DFT results

| compound | space group | case | theory | remark | result | observed |
|---|---|---|---|---|---|---|
| I₅In₄Tl | #12 | neutral In vacancy (VIn) (site 2 of 2), 30 atoms per supercell | N12 | - | computed widest gap near the Fermi level 1.289 eV; computed gap between filled and empty levels 0.000 eV | - |
| TaO2F | Ima2 | V substituting for Ta, 1 in 8 | LDA+U | - | computed widest gap near the Fermi level 2.094 eV; computed gap between filled and empty levels 2.094 eV | undoped TaO2F (Pm-3m): optical gap 4.1 eV (powder, diffuse reflectance) |
| MgY2Te4 | I41/amd | P substituting for Te, 1 in 16 | TASK | - | computed widest gap near the Fermi level 1.829 eV | - |
| Bi₄Mg₅Sr | #164 | - | HSE | - | computed widest gap near the Fermi level 0.585 eV; computed gap between filled and empty levels 0.585 eV | - |
| PbSSeSn | #11 | - | TASK | doubtful: the cell's symmetry or starting geometry may have kept it from a lower structure | computed widest gap near the Fermi level 1.399 eV; computed gap between filled and empty levels 1.399 eV | - |
| Cd₃K₂P₄Sn | #1 | neutral interstitial Ar (Arᵢ), 30 atoms per supercell | HSE | - | computed widest gap near the Fermi level 0.204 eV; computed gap between filled and empty levels 0.204 eV | - |
| ordered AlP₀.₅As₀.₅ | #1 | Si dopant on an As site (SiAs) (site 4 of 4), 1-in-8 replacement | HSE | - | computed widest gap near the Fermi level 1.705 eV; computed gap between filled and empty levels 0.000 eV | - |
| chalcopyrite magnesium silicon phosphide | #122 | S dopant on a P site (SP), 1-in-20 replacement | GGA-PBEsol | - | computed widest gap near the Fermi level 1.149 eV; computed gap between filled and empty levels 0.000 eV | undoped MgSiP2 (chalcopyrite, I-42d): band gap 2.34 eV (UV-vis-NIR transmittance) |